Q: What does r²SCAN give for a Pt6Ni5P(001) slab [Immm] (film thickness 5.7 Å)?
A: The work function φ is 5.11 eV.

Task: estimate the HSE result for NiGe [P213].
Answer: DOS within ~0.4 eV of E_F 0.300 states/eV per atom

Q: What does HSE give for a TiNb4(110) slab [C2/m] (film thickness 13.0 Å)?
A: The work function φ is 3.98 eV.

Task: estimate the SevenNet-0 (machine-learned potential) result for a PdNi5(10-10) slab [P-62m] (film thickness 7.5 Å).
Answer: surface energy γ 2.09 J m⁻²

Q: What does HSE give for a neutral vacancy on the S sublattice (v_S) (site 2 of 3) in a sheet of V2Sn2S3Se5 (supercell size: 36 atoms, reference: pure elements) (remark: doubtful: it includes the strain energy of another functional's geometry)?
A: The formation enthalpy is -2.75 eV.

Q: What does r2SCAN+D3(BJ)-ATM give for P replacing Bi (P_Bi) (site 1 of 2) in Sc4AsSbBi2 [P2/m] (1 out of 8)?
A: The DOS within ~0.4 eV of E_F is 0.188 states/eV per atom.

Task: estimate the optB88-vdW result for tetragonal YNbO4 [I41/a].
Answer: calculated bandgap energy 3.64 eV
Experimentally, YNbO4 (monoclinic fergusonite, C2/c) has a band gap of 4.55 eV (powder, UV-vis diffuse reflectance).

Task: estimate the HSE result for the (100) surface of SrTiO3 [P21/m] (10.8 Å film).
Answer: IP 6.46 eV
In experiments on SrTiO3 (cubic perovskite, Pm-3m), the ionisation energy is 7.5 eV ((001) face, photoelectron spectroscopy).